Computed values

Within GW (G0W0@LDA), Li3Sb (lithium antimonide) (space group #225) ([001], [110] shear strain component = +3.6%) is found to have a theoretical direct band gap of 2.942 eV. Experimentally, Li3Sb (Fm-3m) has a smallest direct gap of 3.1 eV (film, optical). rock-salt calcium sulfide (under 2 GPa pressure) was studied in GGA-PBEsol, where its unit cell dimension a equals 5.575 Å, its calculated density equals 2.766 g cm⁻³, its mean NN distance equals 2.787 Å, its smallest first-neighbour distance of calcium equals 2.787 Å, its maximum distance from Ca to its first-shell neighbors equals 2.787 Å and its volumetric change equals -3.006 %. In experiments on CaS (Fm-3m) at ambient pressure, a = 5.69 Å (powder, X-ray diffraction). In experiments on CaS (oldhamite, cubic, Fm-3m) at ambient pressure, the density is 2.59 g/cm³. Within GGA-PBEsol, TaNbSi4 (space group P4/mmm) is found to have a formation enthalpy of -0.53 eV per atom. Within PET-OMAD-S (machine-learned potential), LuTi3H8 (space group #221) is found to have a compression modulus of 100 GPa. B2 NiAl (space group Pm-3m) was studied in vdW-DF-C09, where its V/N equals 11.9 Å³/atom. As measured, it has a volume of 11.96 Å³/atom (diffraction). rock-salt BaO (space group Fm-3m) was studied in GGA-PBEsol, where its V/N equals 20.7 Å³/atom. Within PBE+rVV10L, ordered Mg0.5Zn0.5O (space group #115) (+2% isotropic strain within the (100) plane) is found to have a hole effective mass mh* harmonically averaged over directions of 0.773 m₀, an elastic strain energy of 6.269 meV atom⁻¹ and an average of the two in-plane principal stresses (tension taken as positive) of 4.267 GPa. Within GGA-PBEsol, anatase titanium dioxide (space group #141) (+2% isotropic strain within the (001) plane) is found to have an electron band mass of 0.55 m₀. When unstrained TiO2 (anatase, I41/amd) is measured, the electron mass is 1 m_e (smallest effective mass, slightly oxygen-deficient). rhombohedral antimony (space group #166) (under 0.5 GPa pressure) was studied in GGA-PBEsol, where its unit cell dimension a equals 4.310 Å, its c-axis length equals 10.99 Å, its calculated density equals 6.861 g cm⁻³, its mean NN distance equals 2.923 Å, its smallest first-neighbour distance of antimony equals 2.923 Å and its maximum distance from Sb to its first-shell neighbors equals 3.276 Å. In the lab, Sb (A7, R-3m) at ambient pressure shows a = 4.307, c = 11.273 Å (299 K). In the lab, Sb (grey, R-3m) at ambient pressure shows a density of 6.69 g/cm³. Ba2AlGaSi2H2 (space group Cm) was studied in DFT-LDA, where its formation enthalpy equals -0.53 eV per atom. WGeSi (space group #107) was studied in PBE+rVV10L, where its V/N equals 14.5 Å³/atom. delta-HAlO2 (space group #31) was studied in GGA-PBE, where its hole effective mass mh* harmonically averaged over directions equals 0.909 m₀.